Relaxed structures from a DFT study of W on In's site in InP (F-43m)

They can include metastable forms and reference structures, such as a clean host or a free molecule. Learned potentials proposed many of the starting structures, and made any amorphous part.

A periodic cell (In26P27W, charge +2, net moment 1 μB), relaxed in DD-RSH-CAM:
54
Lattice="-8.8286 0 8.8286 0 8.8286 8.8286 -8.8286 8.8286 0" pbc="T T T"
In -5.871 5.873 0.044
In -2.942 2.957 0.052
In -8.792 5.889 2.947
In -2.95 5.887 2.949
In -2.952 0.05 2.956
In -5.889 2.955 2.953
In -0.05 2.969 2.964
In -5.882 8.799 2.955
P -4.412 4.411 4.416
P -7.362 7.361 4.426
P -10.281 10.287 4.431
In -5.878 0.05 5.875
In -8.78 2.973 5.862
In -2.937 2.955 5.877
In -11.77 5.9 5.895
In -5.878 5.886 5.879
In -0.041 5.885 5.877
In -8.82 8.826 5.912
In -2.946 8.797 5.873
In -5.888 11.768 5.901
P -7.369 4.432 7.363
P -10.304 7.359 7.358
P -4.423 7.364 7.358
P -13.228 10.295 7.362
P -7.351 10.3 7.361
P -10.286 13.229 7.365
In -5.887 2.955 8.778
In -8.828 5.918 8.829
In -2.957 5.875 8.783
In -11.758 8.83 8.831
In -5.897 8.831 8.827
In -8.826 11.752 8.83
W -8.821 17.613 8.833
P -16.308 10.166 10.154
P -10.239 16.299 10.181
P -10.287 4.433 10.295
P -13.233 7.364 10.301
P -7.351 7.359 10.3
P -10.303 10.3 10.298
P -4.426 10.295 10.298
P -13.251 13.237 10.295
P -7.367 13.23 10.296
In -8.834 8.828 11.745
In -5.888 5.898 11.763
In -11.77 11.768 11.754
P -10.293 7.364 13.23
P -13.241 10.314 13.243
P -7.373 10.289 13.229
P -16.172 13.243 13.249
P -10.315 13.245 13.236
P -13.243 16.189 13.244
P -13.232 13.236 16.189
P -10.172 10.153 16.346
P -16.253 16.293 16.302

A periodic cell (In26P27W, charge +1, net moment 2 μB), relaxed in DD-RSH-CAM:
54
Lattice="-8.8286 0 8.8286 0 8.8286 8.8286 -8.8286 8.8286 0" pbc="T T T"
In -2.932 2.938 0.028
In -5.881 5.89 0.021
In -2.94 0.032 2.941
In -0.025 2.941 2.933
In -5.885 2.951 2.945
In -8.811 5.889 2.946
In -2.946 5.891 2.948
In -5.891 8.824 2.937
P -4.414 4.415 4.415
P -7.356 7.363 4.416
P -10.293 10.297 4.423
In -5.887 0.032 5.888
In -8.805 2.938 5.897
In -2.943 2.952 5.883
In -11.768 5.893 5.889
In -5.883 5.891 5.88
In -0.021 5.892 5.884
In -8.826 8.83 5.894
In -2.936 8.822 5.894
In -5.892 11.774 5.892
P -7.36 4.424 7.359
P -10.299 7.357 7.357
P -4.419 7.364 7.357
P -13.233 10.297 7.362
P -7.357 10.3 7.358
P -10.294 13.238 7.362
In -5.896 2.94 8.8
In -8.828 5.9 8.828
In -2.945 5.891 8.804
In -11.762 8.83 8.83
In -5.896 8.831 8.828
In -8.827 11.767 8.83
W -8.824 17.615 8.833
P -16.296 10.201 10.186
P -10.222 16.27 10.218
P -10.297 4.425 10.299
P -13.238 7.363 10.302
P -7.356 7.357 10.302
P -10.299 10.3 10.3
P -4.422 10.297 10.297
P -13.247 13.237 10.296
P -7.36 13.24 10.298
In -5.889 5.892 11.768
In -8.83 8.831 11.763
In -11.766 11.774 11.764
P -10.3 7.364 13.241
P -13.241 10.312 13.245
P -7.361 10.298 13.237
P -16.188 13.237 13.24
P -10.299 13.236 13.249
P -13.242 16.191 13.243
P -13.236 13.235 16.188
P -10.185 10.195 16.305
P -16.264 16.27 16.268

A periodic cell (In26P27W, net moment 1 μB), relaxed in DD-RSH-CAM:
54
Lattice="-8.8286 0 8.8286 0 8.8286 8.8286 -8.8286 8.8286 0" pbc="T T T"
In -5.882 2.944 2.947
In -0.013 2.937 2.932
In -8.82 5.904 2.925
In -11.741 8.822 2.92
P -4.413 4.416 4.415
P -7.354 7.359 4.416
P -10.297 10.298 4.416
In -8.817 2.938 5.896
In -2.946 2.945 5.883
In -11.775 5.892 5.883
In -5.882 5.892 5.888
In -0.01 5.904 5.903
In -8.826 8.834 5.887
P -7.355 4.419 7.359
P -10.301 7.358 7.356
P -4.41 7.358 7.359
P -13.249 10.301 7.356
P -7.351 10.298 7.361
P -10.3 13.237 7.358
In -11.742 2.918 8.827
In -5.917 2.918 8.832
In -8.829 5.894 8.828
In -11.777 8.834 8.824
In -5.878 8.834 8.834
In -8.827 11.775 8.829
In -11.751 14.73 8.834
In -5.902 14.726 8.823
W -8.825 17.642 8.829
P -16.301 10.191 10.212
P -10.195 16.28 10.19
P -10.301 4.42 10.3
P -13.246 7.359 10.299
P -7.354 7.358 10.302
P -10.302 10.299 10.297
P -4.407 10.301 10.305
P -13.251 13.237 10.288
P -7.354 13.238 10.302
In -11.775 5.894 11.769
In -5.882 5.891 11.773
In -14.727 8.837 11.76
In -8.83 8.835 11.77
In -11.772 11.78 11.763
P -10.301 7.361 13.242
P -13.241 10.313 13.244
P -7.359 10.298 13.244
P -16.189 13.244 13.247
P -10.297 13.244 13.24
P -13.243 16.204 13.244
In -11.758 8.835 14.728
In -14.714 11.779 14.721
In -14.744 17.65 14.74
P -13.231 13.236 16.195
P -10.185 10.192 16.278
P -16.29 16.274 16.298

A periodic cell (In26P27W, charge -3), relaxed in DD-RSH-CAM:
54
Lattice="-8.8286 0 8.8286 0 8.8286 8.8286 -8.8286 8.8286 0" pbc="T T T"
P -4.402 4.409 4.41
P -7.341 7.354 4.402
P -10.304 10.298 4.383
In -5.883 5.888 5.894
In -8.819 8.845 5.855
In -11.759 11.759 5.888
P -10.293 7.362 7.349
P -13.265 10.293 7.336
P -10.302 13.263 7.34
P -7.342 4.382 7.354
P -4.389 7.339 7.366
P -7.346 10.314 7.35
W -8.88 0.184 8.767
In -8.82 5.87 8.816
In -11.79 8.844 8.821
In -5.855 8.845 8.819
In -8.817 11.82 8.825
In -14.738 11.708 8.89
In -11.67 14.792 8.899
P -10.017 16.364 10.065
P -16.273 10.119 10.206
P -10.286 4.386 10.296
P -13.249 7.358 10.299
P -7.345 7.357 10.291
P -10.292 10.311 10.294
P -4.371 10.29 10.305
P -13.235 13.26 10.269
P -7.33 13.259 10.316
In -17.583 11.715 11.737
In -8.867 14.787 11.705
In -11.65 17.551 11.665
In -11.754 5.889 11.751
In -8.82 8.842 11.782
In -14.718 8.874 11.761
In -11.777 11.801 11.778
In -5.873 11.751 11.763
In -14.679 14.719 11.784
P -10.276 7.336 13.244
P -13.225 10.314 13.246
P -16.193 13.264 13.231
P -10.293 13.276 13.229
P -13.238 16.26 13.228
P -7.331 10.287 13.261
In -11.762 8.817 14.7
In -14.691 11.805 14.694
In -8.86 11.755 14.697
In -11.791 14.732 14.68
In -17.575 14.79 14.792
In -14.81 17.544 14.813
P -10.286 10.23 16.172
P -13.245 13.282 16.185
P -16.42 16.367 16.446
In -11.765 11.759 17.6
In -14.78 14.793 17.605

A periodic cell (In26P27W, charge -2, net moment 1 μB), relaxed in DD-RSH-CAM:
54
Lattice="-8.8286 0 8.8286 0 8.8286 8.8286 -8.8286 8.8286 0" pbc="T T T"
P -4.413 4.413 4.415
P -7.356 7.346 4.412
P -10.309 10.292 4.401
In -5.889 5.888 5.896
In -8.83 8.835 5.87
In -11.776 11.759 5.884
P -13.259 10.291 7.349
P -10.309 13.237 7.348
P -7.353 4.396 7.358
P -4.403 7.347 7.364
P -10.3 7.354 7.357
P -7.354 10.299 7.356
W -8.841 0.096 8.817
In -8.829 5.873 8.827
In -11.788 8.835 8.826
In -5.87 8.836 8.829
In -8.828 11.792 8.829
In -14.733 11.733 8.865
In -11.708 14.76 8.869
P -10.093 16.32 10.115
P -16.265 10.168 10.227
P -10.299 4.397 10.304
P -13.249 7.349 10.301
P -7.357 7.354 10.3
P -10.301 10.299 10.302
P -4.394 10.289 10.309
P -7.344 13.236 10.314
P -13.239 13.252 10.288
In -8.859 14.755 11.722
In -11.694 17.579 11.698
In -11.764 5.889 11.765
In -14.724 8.841 11.766
In -8.827 8.835 11.786
In -17.624 11.736 11.758
In -11.779 11.786 11.777
In -5.879 11.756 11.775
In -14.698 14.717 11.786
P -13.239 10.308 13.246
P -16.192 13.251 13.246
P -10.301 13.255 13.238
P -13.244 16.228 13.241
P -10.293 7.345 13.251
P -7.346 10.29 13.259
In -11.762 8.835 14.72
In -14.706 11.786 14.708
In -8.855 11.751 14.718
In -11.79 14.721 14.698
In -17.618 14.757 14.774
In -14.789 17.579 14.79
P -10.24 10.204 16.239
P -13.248 13.256 16.191
P -16.376 16.32 16.388
In -11.762 11.749 17.627
In -14.769 14.758 17.626

A periodic cell (In26P27W, charge -1, net moment 2 μB), relaxed in DD-RSH-CAM:
54
Lattice="-8.8286 0 8.8286 0 8.8286 8.8286 -8.8286 8.8286 0" pbc="T T T"
In -5.883 8.832 2.95
In -8.818 11.752 2.933
P -4.412 4.41 4.415
P -7.355 7.349 4.417
P -10.303 10.292 4.403
In -5.888 5.882 5.896
In -8.827 8.836 5.879
In -2.945 8.829 5.883
In -11.775 11.759 5.882
P -13.259 10.292 7.35
P -10.303 13.236 7.349
P -7.36 4.398 7.363
P -4.407 7.346 7.363
P -10.303 7.358 7.356
P -7.351 10.302 7.358
W -8.834 0.107 8.821
In -8.83 5.886 8.827
In -11.785 8.836 8.828
In -5.872 8.835 8.83
In -14.734 11.739 8.849
In -2.934 11.744 8.809
In -8.826 11.786 8.831
In -11.715 14.752 8.85
P -10.115 16.3 10.131
P -10.298 4.398 10.294
P -13.248 7.349 10.299
P -7.353 7.356 10.301
P -16.246 10.178 10.261
P -10.303 10.302 10.301
P -4.395 10.288 10.312
P -7.348 13.237 10.314
P -13.242 13.252 10.285
In -8.841 14.751 11.733
In -11.699 17.593 11.709
In -11.768 5.883 11.762
In -8.829 8.835 11.777
In -11.777 11.786 11.774
In -5.88 11.755 11.777
In -14.7 14.721 11.781
P -10.299 7.349 13.243
P -13.239 10.309 13.246
P -16.191 13.254 13.247
P -10.297 13.257 13.24
P -13.243 16.225 13.242
P -7.35 10.287 13.257
In -14.707 11.785 14.713
In -8.838 11.756 14.713
In -11.785 14.723 14.702
In -17.643 14.753 14.757
In -14.783 17.593 14.781
P -10.25 10.204 16.216
P -13.242 13.255 16.195
P -16.36 16.297 16.364
In -14.763 14.748 17.64

A periodic cell (In26P27W, charge -1), relaxed in DD-RSH-CAM:
54
Lattice="-8.8286 0 8.8286 0 8.8286 8.8286 -8.8286 8.8286 0" pbc="T T T"
P -4.413 4.409 4.415
P -7.353 7.354 4.412
P -10.301 10.298 4.411
In -5.883 5.889 5.888
In -8.829 8.832 5.878
In -11.773 11.765 5.887
P -7.351 4.412 7.354
P -10.299 7.354 7.358
P -4.406 7.352 7.358
P -13.25 10.297 7.356
P -7.354 10.296 7.36
P -10.302 13.241 7.356
W -8.829 0.006 8.827
In -8.829 5.878 8.828
In -11.782 8.831 8.827
In -5.875 8.829 8.831
In -14.743 11.74 8.847
In -8.828 11.783 8.829
In -11.73 14.747 8.852
P -16.289 10.186 10.199
P -10.16 16.298 10.17
P -10.303 4.412 10.307
P -13.248 7.354 10.302
P -7.356 7.353 10.3
P -10.299 10.296 10.301
P -4.405 10.296 10.304
P -13.246 13.245 10.285
P -7.352 13.242 10.304
In -17.64 11.742 11.746
In -8.847 14.744 11.739
In -11.722 17.626 11.727
In -11.773 5.89 11.77
In -14.733 8.849 11.753
In -8.827 8.83 11.78
In -11.77 11.789 11.766
In -5.883 11.765 11.771
In -14.704 14.72 11.78
P -10.3 7.352 13.248
P -13.242 10.322 13.244
P -7.353 10.297 13.248
P -16.197 13.245 13.24
P -10.293 13.245 13.246
P -13.243 16.223 13.242
In -11.753 8.846 14.732
In -8.843 11.746 14.738
In -14.719 11.789 14.717
In -11.783 14.723 14.705
In -17.636 14.745 14.751
In -14.761 17.626 14.761
P -13.239 13.245 16.196
P -10.201 10.194 16.282
P -16.319 16.298 16.321
In -11.745 11.744 17.641
In -14.751 14.746 17.635

A periodic cell (In26P27W, net moment 3 μB), relaxed in DD-RSH-CAM:
54
Lattice="-8.8286 0 8.8286 0 8.8286 8.8286 -8.8286 8.8286 0" pbc="T T T"
In -2.917 0.005 2.919
In -5.886 2.946 2.941
In -8.825 5.918 2.931
In -8.82 11.746 2.93
In -5.869 8.82 2.962
P -4.412 4.409 4.415
P -7.35 7.354 4.426
P -10.296 10.295 4.42
In -5.913 0.005 5.91
In -2.941 2.948 5.889
In -5.891 5.874 5.894
In -8.824 8.83 5.892
In -2.958 8.822 5.868
P -7.365 4.394 7.364
P -10.301 7.353 7.359
P -4.421 7.355 7.354
P -13.24 10.295 7.361
P -7.356 10.308 7.358
P -10.297 13.25 7.358
W -8.835 0.056 8.823
In -14.729 5.918 8.834
In -8.83 5.885 8.828
In -2.922 5.923 8.826
In -11.768 8.831 8.834
In -5.89 8.832 8.824
In -14.734 11.743 8.836
In -2.931 11.749 8.819
In -8.827 11.785 8.83
P -10.182 16.286 10.198
P -10.292 4.393 10.294
P -13.232 7.354 10.308
P -7.355 7.352 10.299
P -16.234 10.162 10.257
P -10.3 10.308 10.3
P -4.414 10.295 10.298
P -13.244 13.246 10.286
P -7.355 13.25 10.304
In -11.763 5.874 11.766
In -8.832 8.831 11.764
In -11.774 11.784 11.771
In -14.713 14.714 11.772
P -10.302 7.355 13.235
P -13.241 10.314 13.244
P -7.36 10.295 13.239
P -16.194 13.245 13.245
P -10.295 13.247 13.242
P -13.243 16.2 13.243
In -8.828 5.922 14.732
In -14.71 11.783 14.715
In -8.838 11.753 14.719
In -11.773 14.715 14.713
P -10.258 10.186 16.221
P -13.241 13.248 16.196
P -16.29 16.287 16.303
